| Crystal | Symmetry | Case | Functional | Remark | Result | experimental value |
|---|---|---|---|---|---|---|
| layered hexagonal Al0.67Sc0.33N alloyed with Lu (16.7% of the cation sublattice), flat layers imposed | - | σ = 0, single SQS configuration, Al24Sc16Lu8N48 | r2SCAN | not checked against measurements | lattice constant a 3.526 Å; lattice constant c 4.439 Å | - |
| In2Ba | Imma | lattice parameters a < b < c | r2SCAN | - | lattice constant a 5.279 Å; lattice constant b 8.608 Å; lattice constant c 8.616 Å | - |
| polar orthorhombic (Pca21) Hf0.5Zr0.5O2 with Al on 6.25% of the cation sites, Ge on 3.12% of the cation sites and compensating vacancies on 1.56% of the O sites | - | stress-free, one quasi-random Zr15Hf14Al2GeO63 cell | PBEsol | not checked against measurements | lattice constant a 5.236 Å; lattice constant b 4.997 Å; lattice constant c 5.042 Å | - |
| Li-Nb co-doped wurtzite GaN with 12.5% Li and 12.5% Nb on the cation sites | - | σ = 0, single SQS configuration, Ga36Li6Nb6N48 | LDA | not checked against measurements | lattice constant a 3.220 Å; lattice constant c 5.046 Å | - |
| polar orthorhombic (Pca21) Hf0.5Zr0.5O2 | - | (111) film at +2% biaxial strain, one quasi-random Hf16Zr16O64 cell | r²SCAN+rVV10 | not checked against measurements | lattice constant a 5.299 Å; lattice constant b 5.082 Å; lattice constant c 5.096 Å | - |
| random zinc-blende ZnSe0.25S0.75 alloy | - | - | r2SCAN | - | lattice constant a 5.458 Å; mean Se-Zn bond length 2.434 Å; mean S-Zn bond length 2.341 Å | - |
| GaN | P63mc | wurtzite, at a fixed hydrostatic pressure of 8 GPa | PBEsol | - | lattice constant a 3.144 Å; lattice constant c 5.124 Å | - |
| anatase-type TiO2–SiO2 superlattice with (100) stacking | - | 1 and 1 cation planes in turn, stress-free, space group P21/m, the ideal anatase cell's axes | LDA | not checked against measurements | lattice constant a 3.567 Å; lattice constant b 3.507 Å; lattice constant c 9.280 Å; volume per formula unit 28.94 Å³; largest deviation of a cell angle from 90° 4.3 degrees | - |
| anatase TiO2 with 2 Mg for Ti and 2 O vacancies in 8 formula units | - | lowest arrangement found, stress-free, space group P21, the ideal anatase cell's axes a ≤ b | r²SCAN+rVV10 | not checked against measurements; the anatase cell is probably only metastable; the anatase cell is partly reconstructed | lattice constant a 3.439 Å; lattice constant b 3.818 Å; lattice constant c 10.171 Å; volume per formula unit 33.37 Å³; largest deviation of a cell angle from 90° 2.1 degrees | - |
| Ruddlesden-Popper Sr2TiO4 with 2 Zr for Ti in 4 formula units | - | lowest arrangement found, stress-free, space group P21/c, the ideal Ruddlesden-Popper cell's axes a ≤ b | PBEsol | not checked against measurements | lattice constant a 4.004 Å; lattice constant b 4.004 Å; lattice constant c 12.483 Å; volume per formula unit 100.05 Å³; mean bond angle at the anions that join octahedra 173.3 degrees | - |
| zb-Al0.67Sc0.33N:Ge with Ge on 18.8% of cation sites and compensating cation vacancies on 6.25% | - | σ = 0, single SQS configuration, Al20Sc16Ge9N48 | PBEsol | not checked against measurements | lattice constant a 4.552 Å | - |
| NaTaO3 perovskite | - | 0% biaxial strain in the (001) film plane, Pnma symmetry, axes of the pseudocubic cell with a ≤ b | PBEsol | not checked against measurements | lattice constant a 3.890 Å; lattice constant b 3.890 Å; lattice constant c 3.889 Å; volume per formula unit 58.86 Å³; mean bond angle at the anions that join octahedra 158.0 degrees; largest deviation of a cell angle from 90° 0.6 degrees | - |
| wurtzite GaN with 6.25% Mg on the cation sublattice compensated by V_N on 2.08% of N sites | - | σ = 0, single SQS configuration, Ga45Mg3N47 | HSE06 | not checked against measurements | lattice constant a 3.205 Å; lattice constant c 5.191 Å | - |
| zincblende AlN with 12.5% Sc cation substitution | - | σ = 0, single SQS configuration, Al42Sc6N48 | r²SCAN+rVV10 | - | lattice constant a 4.428 Å | - |
| Mg/Hf co-doped rocksalt Al0.67Sc0.33N with 2.08% Mg and 2.08% Hf on the cation sites | - | σ = 0, single SQS configuration, Al30Sc16HfMgN48 | LDA | not checked against measurements | lattice constant a 4.194 Å | - |
| wurtzite Al0.67Sc0.33N with 8.33% La on the cation sublattice | - | (0001) layer biaxially strained by -3%, one Al28Sc16La4N48 quasirandom cell, no configurational averaging | LDA | not checked against measurements | lattice constant a 3.208 Å; lattice constant c 5.199 Å | - |
| perovskite-type SrTiO3 in which hafnium replaces 1 of the titanium atoms in 4 formula units | - | (110)-oriented film under +2% biaxial strain, space group P1, pseudocubic setting with a ≤ b | r²SCAN+rVV10 | not checked against measurements; for one orientation of the dopants | lattice constant a 3.958 Å; lattice constant b 3.958 Å; lattice constant c 4.025 Å; volume per formula unit 63.02 Å³; mean bond angle at the anions that join octahedra 168.0 degrees; largest deviation of a cell angle from 90° 1.9 degrees | - |
| perovskite SrTiO3 with 1 Cd for Sr in 4 formula units | - | stress-free, space group P1, pseudocubic axes a ≤ b ≤ c | PBEsol | not checked against measurements | lattice constant a 3.847 Å; lattice constant b 3.862 Å; lattice constant c 3.892 Å; volume per formula unit 57.84 Å³; mean bond angle at the anions that join octahedra 161.0 degrees | - |
| Pca2₁ HfO2 with 12.5% In on cation sites, compensated by vacancies on 3.12% of O sites | - | σ = 0, single SQS configuration, Hf28In4O62 | r2SCAN | not checked against measurements | lattice constant a 5.247 Å; lattice constant b 5.053 Å; lattice constant c 5.088 Å | - |
| GaN in the flat-layer P6_3/mmc-type hexagonal structure (planarity imposed), with Mg on 8.33% and Nb on 4.17% of cation sites | - | σ = 0, single SQS configuration, Ga42Mg4Nb2N48 | PBEsol | not checked against measurements | lattice constant a 3.340 Å; lattice constant c 4.679 Å | - |
| Pca21-phase ZrO2 with Mo on 12.5% and vacancies on 6.25% of the cation sites, the vacancies compensating the dopant charge | - | σ = 0, single SQS configuration, Zr26Mo4O64 | HSE06 | not checked against measurements; the polar phase is strongly distorted | lattice constant a 5.362 Å; lattice constant b 5.035 Å; lattice constant c 5.102 Å | - |
| Be-Zr co-doped wurtzite GaN with 16.7% Be and 16.7% Zr on the cation sites | - | σ = 0, single SQS configuration, Ga32Be8Zr8N48 | r²SCAN+rVV10 | not checked against measurements | lattice constant a 3.207 Å; lattice constant c 5.080 Å | - |
| In3Pd2 | P-3m1 | - | PBEsol | - | lattice constant a 4.5353 Å; lattice constant c 5.5045 Å | a = 4.53, c = 5.5 Å (D5_13 type) |
| polar orthorhombic (space group No. 29) ZrO2 co-substituted with Gd (3.12% of cation sites) and Ga (3.12% of cation sites) plus compensating O-site vacancies (1.56% of O sites) | - | σ = 0, single SQS configuration, Zr30GdGaO63 | PBEsol | not checked against measurements | lattice constant a 5.251 Å; lattice constant b 5.061 Å; lattice constant c 5.086 Å | - |
| Pca2₁ ZrO2 with 3.12% Ba on cation sites, compensated by vacancies on 1.56% of O sites | - | (111) layer biaxially strained by +2%, one Zr31BaO63 quasirandom cell, no configurational averaging | r²SCAN+rVV10 | not checked against measurements | lattice constant a 5.339 Å; lattice constant b 5.104 Å; lattice constant c 5.141 Å | - |
| layered hexagonal (held flat) Al0.75Sc0.25N with Y on 8.33% of the cation sites | - | clamped to the wurtzite phase's (0001) plane at -2% biaxial strain, one quasi-random Al32Sc12Y4N48 cell | r2SCAN | not checked against measurements | lattice constant a 3.221 Å; lattice constant c 4.729 Å | - |
| layered hexagonal AlN alloyed with Sc (25% of the cation sublattice), flat layers imposed | - | Al36Sc12N48 SQS supercell, one configuration, coherent with wurtzite (0001) at +3% biaxial strain | r2SCAN | not checked against measurements | lattice constant a 3.320 Å; lattice constant c 4.346 Å | - |
| the 180° domain wall on (11-20) in wurtzite Al0.917Sc0.042Y0.042N | - | the armchair inversion boundary, one random arrangement of 240 sites | r²SCAN+rVV10 | - | lattice constant a (of a single domain) 3.151 Å; lattice constant c (of a single domain) 5.015 Å | - |
| IrLi | P-6m2 | - | RPBE | - | lattice constant a 2.6804 Å; lattice constant c 4.4412 Å | a = 2.65, c = 4.399 Å (hexagonal, isostructural to LiRh (P-6m2), powder XRD) |
| wurtzite AlN with 6.25% Mg on the cation sublattice compensated by V_N on 2.08% of N sites | - | σ = 0, single SQS configuration, Al45Mg3N47 | LDA | not checked against measurements | lattice constant a 3.113 Å; lattice constant c 4.959 Å | - |
| Ca-Ge co-doped wurtzite AlN with 16.7% Ca and 16.7% Ge on the cation sites | - | σ = 0, single SQS configuration, Al32Ca8Ge8N48 | HSE06 | not checked against measurements | lattice constant a 3.215 Å; lattice constant c 5.136 Å | - |
| scandium- and molybdenum-doped TiO2 anatase (2 Sc and 1 Mo in place of titanium in 16 formula units) | - | stress-free P-4m2 cell, most stable atomic arrangement found, axes from the ideal anatase unit cell (a ≤ b) | r²SCAN+rVV10 | not checked against measurements | lattice constant a 3.796 Å; lattice constant b 3.796 Å; lattice constant c 9.673 Å; volume per formula unit 34.85 Å³ | - |